Computed values

formula, space group, functional, result, experimental value
h-LuMnO3, P6_3cm, BEEF-vdW, net magnetic moment 0.3 μB per atom, -
WCl4, C2/m, r2SCANh, volume 25 Å³ per atom, -
FeTe2O5Br, P2_1/c, r2SCANh, spin moment of Fe 3.93 μB, "ordered moment = 4.02 μB (single crystal, for Fe, amplitude of incommensurate modulated moment, combined 1.8 K and 5 K data, neutron diffraction)"
monoclinic Sr2CaWO6, -, revPBE+D3, formation energy -2.8 eV per atom, -
YAG (Y3Al5O12), Ia-3d, vdW-DF2, bulk modulus 162 GPa, bulk modulus = 186 GPa (garnet)
1T-ZrSe2, P-3m1, HSE06, formation energy -1.6 eV per atom, -
Tl2CdSnSe4, I-42m, B3LYP, formation energy -0.6 eV per atom, -
β-Bi2Mo2O9, -, LAK, formation energy -1.9 eV per atom, -
antifluorite Rb2S, -, HSE06+D3, formation energy -1.2 eV per atom, formation enthalpy = -365 kJ/mol (298 K)
w-InN, -, r2SCAN0, volume 15 Å³ per atom, volume = 15.39 Å³/atom (diffraction)
zinc blende InSb, F-43m, AM05, volume 35 Å³ per atom, volume = 33.98 Å³/atom (diffraction)
Yb2Ti2O7, Fd-3m, MS2, calculated least direct gap 0.59 eV, -
Ba3Ta2Se9, P2_1/c, r2SCAN+rVV10, formation energy -1.5 eV per atom, -
TiMn2, P6_3/mmc, vdW-DF-cx, net magnetic moment 0.0 μB per atom, -
LuNiC2, Amm2, vdW-DF2, lattice constant a 3.572 Å; lattice constant b 4.546 Å; lattice constant c 6.137 Å, "a = 3.45, b = 4.479, c = 5.986 Å (295 K, powder X-ray diffraction, on the paper's own axes)"
TiBr2, P-3m1, PBE+D3, formation energy -1.1 eV per atom, formation enthalpy = -405.85 kJ/mol (298 K)